## (110)-oriented RuRhAl2 surface (Fm-3m), 4.2 Å film
MVS results
work function: 4.74 eV

## AgTeI (C2/m), (010) surface, 4.2 Å film
HSE06 results
ionization potential: 5.66 eV

## SrSn2Te3 (C2/m), (010) surface, 20.5 Å film
HISS results
electron affinity: 4.77 eV

## Li2O (Pnma)
rigid-ion Morse (force field) results
volume: 7.8 Å³ per atom
observed: Li2O (Fm-3m): volume = 8.22 Å³/atom (diffraction)

## BiInMn2O6 (R3)
GGA-PBEsol results
largest spin moment on one atom: 3.652 μB

## (110)-oriented Sc5MnCu4 surface (P4/mmm), 4.5 Å film
HISS results
work function: 3.47 eV

## Ba2TiSe4, thin film exposing the (100) face, about 7 Å thick (on the ordered crystal's own axes), with S for the outermost Se
PBEsol+DMFT results
largest lasting moment of a d shell in the paramagnet: 0.028 μB
largest instantaneous moment of a d shell: 1.485 μB

## CdZn4SSe4 (I-4m2)
HSE06 results
computed band gap: 2.15 eV